Calculated properties

When tetragonal barium nickel fluoride (BaNi2F6) (No. 123) is calculated with r2SCAN+U, the total magnetic moment per atom is 0.00 μB per atom.

We ran r2SCAN+U+rVV10 on triclinic manganese scandium oxide (Mn3ScO6) (No. 1) and found that its volume is 10.6 Å^3/atom.

When orthorhombic nickel tantalum sulfide (NiTa5S4) (No. 39) is calculated with r²SCAN, the volume is 17.3 Å^3/atom.

We ran r2SCAN+U on tetragonal praseodymium nickel oxide (Pr2NiO4) (No. 138) and found that its formation energy per atom is -2.94 eV/atom.

We ran r²SCAN on orthorhombic FeNiAl2 intermetallic (No. 47) and found that its calculated bandgap energy is 0.00 eV.

When orthorhombic HgO4S (No. 31) is calculated with r2SCANh, the total magnetic moment per atom is 0.00 μB per atom.

We ran HSEsol on orthorhombic sodium cadmium antimonide (NaCdSb) (No. 62) and found that its volume is 26.3 Å^3/atom.

We ran GGA-PBE on orthorhombic tantalum vanadium boride (TaVB2) (No. 38) and found that its total magnetic moment per atom is 0.00 μB per atom.

We ran r²SCAN on monoclinic sodium tungsten technetium oxide (Na2WTcO6) (No. 14) and found that its density is 6.28 g/cc and its cohesive energy is 5.46 eV/atom.

When Sr6Bi2O9 (P2) is calculated with r²SCAN, the density is 5.78 g/cc, the energy above the lowest-energy combination of other phases is 93 meV/atom and the cohesive energy is 4.84 eV/atom.

We ran r2SCAN+D4 on hexagonal Bi2Ge2Te5 (P-3m1) and found that its calculated bandgap energy is 0.80 eV.

We ran GGA-PBE on CrSBr (Pmmn) and found that its maximum on-site magnetic moment is 2.71 Bohr magnetons, its net magnetization is 0.45 T and its energy change from FM to the most stable non-FM ordering is 0.0 meV per magnetic atom. In the lab, it shows an ordered moment of 3.09 μB (orthorhombic FeOCl-type, for Cr, 1.8 K, neutron powder diffraction) and a saturation moment per atom of 0.9167 μB (orthorhombic layered van der Waals, single crystal, in a saturating field, magnetization).